First-principles data

When InSbTe3 [C2/m] is calculated with PBE+D3(BJ), the average interlayer distance d is 9.824 Å.

When Sc substituting for Ta (ScTa) in Co6MoTa [P4/mmm] (substituted fraction x = 1/4) is calculated with PBEsol, the substitution energy E_sub is 0.34 eV.

When the (100) surface of FTeY [P4/nmm] (t_film = 12.2 Å) is calculated with PBE, the average nearest-neighbor distance ⟨dNN⟩ is 2.545 Å, the distance between the top and bottom atomic planes of the slab is 11.97 Å and the shortest interatomic distance is 2.224 Å.

We ran HSE06 on the (11-20) surface of CdIn4As4S [R3m] (4.3 Å film) and found that its conduction band minimum below the vacuum level is 3.43 eV.

We ran PBE on the (010) surface of Ti2CuAl3 [Cm] (3.8 Å film) and found that its average nearest-neighbor distance ⟨dNN⟩ is 2.527 Å, its distance between the top and bottom atomic planes of the slab is 2.560 Å and its shortest interatomic distance is 2.398 Å.

We ran LAK on a neutral Ir vacancy in RuIr2Si6 [P-3m1] (36-atom cell) and found that its electronic density of states near the Fermi level (within about 0.4 eV) is 0.309 states/eV per atom.

When the (010) surface of ordered Cd0.5Zn0.5Se [Cm] (t_film = 10.3 Å) is calculated with PBEsol, the γ_surf is 0.31 J/m².

We ran LDA on GeSb2SeTe3 [R3m] and found that its atomic volume is 28.5 Å³ per atom.

When C substituting for N (CN) in antiperovskite AlMn3N (12.5% C doping) is calculated with PBEsol, the a is 3.727 Å, the doped-site bond distance d_avg, averaged over the 6 nearest neighbours is 1.879 Å and the volume change per atom is 0.306 %.

When Nb substituting for Ta (NbTa) (4-fold site) in α-pentatantalum trisilicide (10% Nb doping) is calculated with PBE, the electronic density of states near the Fermi level (within about 0.4 eV) is 0.366 states/eV per atom.

We ran PBEsol on a neutral vacant C site (VC) in CO6Si2 [C2] (supercell of 36 atoms) and found that its calculated width of the largest electronic gap close to EF is 4.729 eV and its calculated gap between the highest occupied and lowest unoccupied levels is 0.838 eV.

When a neutral vacant Br site (VBr) in alpha-zirconium nitride bromide (supercell of 24 atoms) is calculated with PBE+D3(BJ) (remark: doubtful: the moment doesn't fit the electron count, so bands are partly filled on this k-mesh), the calculated width of the largest electronic gap close to EF is 1.818 eV and the calculated gap between the highest occupied and lowest unoccupied levels is 0.000 eV.

We ran vdW-DF-cx on the (001) surface of gallium(III) antimonide [Pa-3] (t_film = 11.3 Å) (remark: doubtful: it includes the strain energy of another functional's geometry) and found that its γ_surf is 0.54 J/m².

When ZnAg [C2/m] is calculated with PBEsol, the atomic volume is 15.2 Å³ per atom. In the lab, ZnAg (Pm-3m) shows a volume of 15.72 Å³/atom (diffraction).

We ran rSCAN on Au substituting for Ru (AuRu) (next to 6 Pt and 6 Ru) in PtRu2 [R32] (substituted fraction x = 1/16) (remark: doubtful: it includes the strain energy of another functional's geometry) and found that its substitution energy E_sub is 1.29 eV.

We ran PBE on Cu substituting for Zn (CuZn) (site 2 of 2) in ordered Cd0.5Zn0.5O [P3m1] (substituted fraction x = 1/8) and found that its a is 3.449 Å, its cell parameter along the c axis is 11.29 Å, its doped-site bond distance d_avg, averaged over the 4 nearest neighbours is 2.043 Å and its volume change per atom is -0.159 %.